Calculated properties

Within PET-OMat-S (machine-learned potential), Ga3Sc2BN6 in Cm is found to have a cell volume per atom of 11.4 A^3/atom.
Within GGA-PBE, Hg3Mg3Se5S in Cm (+1.5% isotropic strain within the (001) plane) is found to have a longest Mg–neighbour distance in the first coordination sphere of 2.645 angstrom and a lattice strain perpendicular to the (001) planes of -1.205 %.
Within HSE, Hf2ZrSe6 in P-3m1 (-3% biaxial strain in the (0001) plane) (remark: doubtful: the step to a band edge, which was taken from another method's bands, may not hold here) is found to have a calculated minimum direct band gap of 1.512 eV.
face-centered cubic Ru was studied in GGA-PBE, where its elastic stiffness coefficient c44 equals 238.1 GPa, its Poisson's ratio from the Hill-averaged bulk and shear moduli equals 0.256, its longitudinal wave velocity of the polycrystalline aggregate equals 6.750 km s⁻¹, its transverse sound velocity v_t of the polycrystalline aggregate equals 3.867 km s⁻¹ and its Θ_D (elastic) equals 531.0 K. Experimentally, Ru (A3, P63/mmc) has a Debye temperature of 580 K. Experimentally, Ru (P63/mmc) has a longitudinal speed of sound of 6728 m/s (polycrystal, 293 K). Experimentally, Ru (hcp, P63/mmc) has a Poisson's ratio of 0.25 and a transverse speed of sound of 3740 m/s.
Within revPBE, Hg2SeTe in R-3m (P = 1 GPa) is found to have a calculated bandgap energy of 0.00 eV.
Within MS2, Li2ScYS4 in C2/m (on the lattice of Li2ScBiS4) is found to have a directional harmonic mean hole mass ⟨1/m_h*⟩⁻¹ of 0.993 m_0.
Within GGA-PBE, Ga2Ta3 in P4/mbm is found to have a formation energy from the elements of -0.27 eV per atom.
Within GGA-PBE, β-Li2TiO3 in C2/c is found to have a calculated bandgap energy of 3.08 eV.
Within GGA-PBE, Zn4Mn3Cr in P4/mmm (remark: not the ground state) is found to have a total magnetic moment per atom of 1.43 μ_B/atom.
Within SevenNet-l3i5 (machine-learned potential), NbYPb2O6 in Fm-3m (lattice parameters set to Ba2YNbO6 values) is found to have a frequency of the lowest Γ-point optical mode (negative values denote imaginary frequencies) of -179.8 1/cm.
Within optB86b-vdW, cubic AlLaO3 in Pm-3m (-1% isotropic strain within the (001) plane) is found to have a cell volume per atom of 10.8 A^3/atom. Experimentally, unstrained AlLaO3 (Pm-3m) has a volume of 11.11 Å³/atom (diffraction).
Al2InScN4 in I-4 was studied in HSE, where its calculated bandgap energy equals 3.79 eV.